First-principles data

* Au in Fm-3m, (111) surface, 9.4 Å film: PBEsol+D3(BJ) work function Φ 5.3 eV; vs experimental value: work function = 5.31 eV (fcc, (111) face)
* GaTlTeS in R3m, free-standing 2D crystal, 1-layer: LDA work function Φ 4.8 eV
* intermetallic NiAl (100) surface in C2/m, thickness t = 21.4 Å: r²SCAN+rVV10 work function Φ 4.6 eV; vs experimental value: NiAl (CsCl structure (B2), Pm-3m): work function = 4.81 eV ((110) face, photoemission low-energy cutoff)
* Cu3Sn, (0001) film, about 8 Å thick, with Ir for the outermost Sn: PBE work function Φ 5.0 eV
* intermetallic NiTi (010) surface in P2₁/m, thickness t = 9.9 Å: PBEsol work function Φ 4.3 eV
* intermetallic SrAg₂ (110) surface in Imma, thickness t = 10.1 Å: PBEsol work function Φ 3.2 eV
* intermetallic CaBi₂ (001) surface in Cmcm, thickness t = 6.8 Å: r²SCAN+rVV10 work function Φ 4.0 eV
* YNi2B2C in I4/mmm, (100) surface, 7.0 Å film: PBE work function Φ 4.1 eV
* intermetallic Ti₂Ag (001) surface in I4/mmm, thickness t = 5.9 Å: r2SCAN work function Φ 4.1 eV
* rutile MoO₂ (001) surface in P4₂/mnm, thickness t = 4.8 Å: PBE work function Φ 3.2 eV; vs experimental value: MoO2 (P21/c): work function = 5.9 eV (photoemission spectroscopy)
* intermetallic Ag₃CuSn₂ (010) surface in Immm, thickness t = 6.3 Å: PBEsol work function Φ 4.4 eV
* LiSbTe₂ (10-10) surface in P-3m1, thickness t = 3.7 Å: HSE06 work function Φ 5.6 eV
* face-centered tetragonal In (001) surface, thickness t = 13.6 Å: LDA work function Φ 4.2 eV; vs experimental value: In (tetragonal, I4/mmm): work function = 4.12 eV
* Sn₃SiGeC₃ (11-20) surface in R3m, thickness t = 3.6 Å: PBE work function Φ 4.3 eV
* MoP in P-6m2, (11-20) surface, 11.2 Å film: WC work function Φ 4.6 eV
* Cr₂VSe₂Te₄ in C2/m, free-standing 2D crystal, 1-layer: rVV10 work function Φ 5.1 eV
* Nb₃VN₄ (niobium vanadium nitride) in P-6m2, (11-20) surface, thickness t = 4.4 Å: PBE work function Φ 3.5 eV
* intermetallic FeCoNi, (001) surface slab, ~12 Å thick, indexed on the ordered crystal's axes, outermost Fe replaced by Mo: PBE work function Φ 4.9 eV
* intermetallic LiMg₂Sn (010) surface in Cm, thickness t = 8.3 Å: LDA work function Φ 3.8 eV
* BaRu₂P₂ (barium ruthenium phosphide) in I4/mmm, (101) surface, thickness t = 7.6 Å: PBE work function Φ 4.2 eV
* Nb₂AsP (010) surface in Imm2, thickness t = 5.1 Å: PBE work function Φ 4.4 eV
* CuAu-type BiLi (110) surface, thickness t = 14.1 Å: r2SCAN work function Φ 3.9 eV
* intermetallic RhCo₂ (010) surface in Immm, thickness t = 5.4 Å: PBE work function Φ 4.7 eV
* BeNi in Pm-3m, (110) surface, 7.3 Å film: PBEsol work function Φ 5.2 eV
* MoNiSi (molybdenum nickel silicide) in F-43m, (110) surface, thickness t = 7.9 Å: PBE work function Φ 4.7 eV
* intermetallic AgCu₂Sn (001) surface in Cmcm, thickness t = 11.0 Å: r2SCAN work function Φ 4.5 eV
* TaNbC₂ (tantalum niobium carbide) in P4/mmm, (110) surface, thickness t = 8.9 Å: r2SCAN work function Φ 3.4 eV
* WC-type NbN (11-20) surface, thickness t = 4.4 Å: PBE work function Φ 3.8 eV; vs experimental value: NbN (phase not stated): work function = 3.92 eV
* L10 PtFe (110) surface, thickness t = 9.5 Å: PBE work function Φ 4.9 eV
* Si5C in P3m1, (11-20) surface, 7.2 Å film: PBE work function Φ 4.9 eV
* TiTaAl4 in Amm2, (010) surface, 5.9 Å film: PBE work function Φ 4.0 eV
* BP, substitutional germanium impurity at the boron site in a sheet, 1 in every 16 substituted: PBE (remark: doubtful) work function Φ 5.0 eV